First-principles data

monoclinic VP₂ (C2/m) / r2SCAN / net magnetic moment: 0.00 μB per atom
monoclinic PbVF₇ (Pm) / r²SCAN+U / volume: 13.7 Å³ per atom
cubic TlMgI₃ (Pm-3m) / r2SCAN / density: 5.28 g/cm³ / energy above competing phases: 111 meV/atom / cohesive energy: 2.44 eV/atom
Mn3IrSi (P213) / r2SCAN / largest atomic moment: 3.78 μB / magnetisation: 0.57 T / size of the spin polarisation at Fermi level: 27 % / lead of parallel spins over the best other order: -82 meV per magnetic atom [experimental value: ordered moment 2.92 μB (for Mn, 5 K, powder neutron diffraction)]